monoclinic AlGaInP₃ (space group Cm, no. 8), under uniaxial strain of -3% in the [010] direction
functional: DFT (PBE)
remark: doubtful
conduction-band effective mass: 0.12 m_0

orthorhombic ordered Mg₀.₄Cd₀.₆O (space group Imm2, no. 44)
functional: SevenNet-0 (machine-learned potential)
average volume per atom: 15.0 Å3/atom

orthorhombic NiPdV (space group Imm2, no. 44)
functional: DFT (PBE)
enthalpy of formation: -0.23 eV/atom

monoclinic MgNa₂Se₄Sn (space group C2/m, no. 12)
functional: PET-OMAD-S (machine-learned potential)
Hill-averaged shear modulus GH: 23.35 GPa
Hill-averaged Young's modulus: 58.19 GPa
Poisson's ratio (Hill): 0.246
polycrystalline longitudinal elastic wave velocity vl: 3.913 km s⁻¹
aggregate shear-wave velocity VS: 2.272 km s⁻¹
Debye temperature ΘD from the average sound velocity: 263.3 K

SnGa4Te7 (space group P-3m1)
functional: PBE+D3(BJ)
enthalpy of formation: -0.20 eV/atom

orthorhombic BiCl₂LiS (space group Cmcm, no. 63)
functional: DFT (LDA)
average volume per atom: 20.6 Å3/atom

orthorhombic Ag₂TaW (space group Imm2, no. 44), at 12 GPa
functional: DFT (PBEsol)
calculated E_gap: 0.00 eV

CoAl (space group P213), +1% uniaxial strain along [001], other dimensions held
functional: EAM (force field)
elastic strain energy: 0.332 meV per atom
stress along the uniaxial loading direction (positive for tension): 0.969 GPa

hexagonal O₆PbSn₂Sr (space group P6̄m2, no. 187)
functional: PET-OMat-S (machine-learned potential)
average volume per atom: 15.8 Å3/atom

AcBr3 (space group P63/m)
functional: r2SCAN+D4
remark: doubtful
harmonic mean of the directional hole effective masses: 1.007 m_0

ordered W₀.₅Mo₀.₅O₃, 2D sheet
functional: hybrid DFT (HSE06)
remark: doubtful
electron affinity (EA): 6.95 eV

CdZnSSe (space group Pmm2), +3.6% uniaxial strain along [010], other dimensions held
functional: HSE06@PBE
calculated Eg^dir: 1.722 eV
observed: Cd0.5Zn0.5S0.5Se0.5 (wurtzite, P63mc): band gap = 2.43 eV (film, 300 K, optical transmission)

cubic BaO₃Ti, +3% (110) biaxial strain
functional: DFT (PBE)
average volume per atom: 13.5 Å3/atom
observed: unstrained BaO3Ti (Pm-3m): volume = 12.87 Å³/atom (diffraction)

monoclinic InN₈ScY₆ (space group P2/m, no. 10), +0.5% (001) biaxial strain
functional: optB88-vdW
calculated E_gap: 0.52 eV

GaAl2Sb3 (space group P3m1)
functional: DFT (PBE)
remark: without LO-TO splitting
highest Γ-point phonon frequency: 314 1/cm

Sb2O2ClBr, sheet
functional: HSE06@PBE
electron affinity (EA): 4.46 eV